DFT results

GeSiO4(100) [#31], 7.0 Å film | revPBE+D3(BJ) | conduction band minimum below the vacuum level: 5.85 eV
α-PbO2-type GeO2(001), 9.6 Å film | HSE06@PBE | conduction band minimum below the vacuum level: 4.78 eV
In5GaSe6 [#8], 2D sheet, 1 layer | HSE06@PBE (remark: doubtful) | conduction band minimum below the vacuum level: 4.07 eV
SnS(110) [#62], 3.8 Å film | DFT-LDA | conduction band minimum below the vacuum level: 4.53 eV [experiment: SnS (Pnma): electron affinity 3.65 eV (single crystal, 300 K, XPS and IPES)]
InGaN2(11-20) [#160], 6.8 Å film | PW91 | conduction band minimum below the vacuum level: 4.42 eV
Sb2Se3 [Pnma], sheet, 3 layers | r2SCAN+D3(BJ) | conduction band minimum below the vacuum level: 4.18 eV [experiment: Sb2Se3 (Pnma): electron affinity 4.15 eV]
Ga3PAs2(100) [#44], 6.0 Å film | GGA-PBE | conduction band minimum below the vacuum level: 4.74 eV
SnO [#31], 2D sheet, 3 layers | DFT-LDA | conduction band minimum below the vacuum level: 3.59 eV [experiment: SnO (P4/nmm): electron affinity 3.8 eV (printed film about 4 nm thick, UPS)]
Mg2OsH6(111) [#225], 15.3 Å film | GGA-PBEsol | conduction band minimum below the vacuum level: 1.99 eV
Ge3C, slab cut parallel to the (11-20) plane, about 7 Å thick, with Sn for the outermost Ge | GGA-PBE | conduction band minimum below the vacuum level: 4.13 eV
AlNO4(100) [#82], 9.2 Å film | PBE+D3 | conduction band minimum below the vacuum level: 4.58 eV
In2GaAsSb2(010) [#44], 13.5 Å film | revPBE+D3 | conduction band minimum below the vacuum level: 4.19 eV
Sn2SSe, 2D sheet | r2SCAN meta-GGA (remark: doubtful) | conduction band minimum below the vacuum level: 3.26 eV
Li2HfO3 [C2/m], (100) surface, 9.3 Å film | HSE06@PBE | conduction band minimum below the vacuum level: 1.07 eV
SnPbS2(110) [#123], 14.6 Å film | GGA-PBE | conduction band minimum below the vacuum level: 3.52 eV
Mg3SSeTe [P3m1], (11-20) surface, 8.6 Å film | GGA-PBE | conduction band minimum below the vacuum level: 3.40 eV
Sn2SeTe [#12], 2D sheet, 1 layer | HSE06@PBE | conduction band minimum below the vacuum level: 3.31 eV
CdZn2Se3(10-10) [#186], 10.6 Å film | GGA-PBEsol | conduction band minimum below the vacuum level: 4.24 eV
In2GaAs2Sb [P3m1], (11-20) surface, 6.6 Å film | GGA-PBE | conduction band minimum below the vacuum level: 4.39 eV
cotunnite-type CaH2 [Pnma], (010) surface, 7.1 Å film | SCAN | conduction band minimum below the vacuum level: 1.03 eV
Hg2SSe(11-20) [#156], 6.4 Å film | HSEsol | conduction band minimum below the vacuum level: 4.28 eV
MgZn3O4 [Cm], (010) surface, 8.1 Å film | GGA-PBEsol | conduction band minimum below the vacuum level: 4.21 eV
HfZrSe4 [#12], 2D sheet, 2 layers | HSE06@PBE | conduction band minimum below the vacuum level: 4.78 eV
zinc-blende ZnS [F-43m], (110) surface, 11.6 Å film | GGA-PBE | conduction band minimum below the vacuum level: 3.79 eV [experiment: electron affinity 3.8 eV ((110) face, photoemission ionisation energy minus band gap)]